Computed values

Calculations on LaAu2Si2 (space group I4/mmm) with HSEsol yield a volume of 19.0 Å3/atom. As measured, it has a volume of 19.15 Å³/atom (diffraction).